| Compound | Space group | Case | measured | Method | Result |
|---|---|---|---|---|---|
| monoclinic BiO2 | C2/c | (001) in-plane biaxial strain of +3%, no out-of-plane cell relaxation | unstrained BiO2 (monoclinic, C2/c): optical gap 2.0 eV (powder, UV-Vis diffuse reflectance) | GW (G0W0@r2SCAN) | calculated band gap 2.06 eV |
| tetragonal OSe4Y5 | I4/m | - | - | MACE-MPA-0 (machine-learned potential) | bulk modulus 71 GPa |
| Al4CN2S | I-42m | - | - | HSE06 | elastic constant C33 225.4 GPa; elastic constant C44 136.4 GPa; Poisson's ratio (Hill average) 0.246; longitudinal speed of sound in a polycrystal 9.903 km/s; transverse speed of sound in a polycrystal 5.746 km/s; elastic Debye temperature 816.8 K |
| rhombohedral CrO2 | R3m | constrained to the MoO2 lattice | - | r2SCAN+D3(BJ) | mean distance to the nearest neighbour 1.966 Å; mean distance from the Cr site to its 6 nearest neighbours 1.966 Å |
| CoNi3 | P-6m2 | +1.5% biaxial strain in the (0001) plane | unstrained CoNi3 (Fm-3m): saturation moment per atom 0.9 μB (extrapolated to 0 K and infinite field, magnetic induction) | LDA | net magnetic moment 0.86 μB per atom |
| tetragonal MnZnZr2 | P4/mmm | - | - | LDA | formation energy -0.15 eV per atom |
| orthorhombic MgS6Zn5 | C222 | ε_[001] = -1%, uniaxial | - | GW (G0W0@PBEsol) | calculated smallest direct gap 3.439 eV; median energy of the optical transitions 7.532 eV |
| orthorhombic ordered Cd0.75Hg0.25S0.5Te0.5 | Pmm2 | - | - | PET-MAD-S 1.6 (machine-learned potential) | bulk modulus 47 GPa |
| SiO2 | P6322 | -2.4% uniaxial strain along [11-20], other dimensions held | unstrained SiO2 (P42/mnm): optical gap 8.75 eV (single crystal, 290 K, optical absorption threshold) | HSE06 | calculated smallest direct gap 7.425 eV; median energy of the optical transitions 15.87 eV |
| tetragonal AuIn2Ti3 | P4/mmm | constrained to the Sc3AuIn2 lattice | - | r2SCAN+SOC | net magnetic moment 0.72 μB per atom |
| cubic KLaO6Ti2 | Fm-3m | - | - | MACE-MPA-0 (machine-learned potential) | volume 12.1 Å³ per atom |
| monoclinic I2OS | P21/m | - | - | PBEsol+D3 | mean electron effective mass 0.87 electron masses |
| La6C2SnSb | Fm-3m | - | - | PBEsol | lowest optical phonon at the zone centre (negative if imaginary) 37.94 cm⁻¹ |
| orthorhombic ordered In0.6Al0.4P0.6Sb0.4 | Imm2 | - | - | mBEEF | calculated band gap 0.93 eV |
| trigonal Al3Co2Ni | P3m1 | - | - | TPSS | density of states within about 0.2 eV of the Fermi level 0.783 states/eV per atom; spin polarisation near the Fermi level -38.99 %; largest spin moment on one atom 1.905 μB |
| hexagonal CmCl3 | P63/m | - | - | r2SCAN | lowest optical phonon at the zone centre (negative if imaginary) 63.61 cm⁻¹ |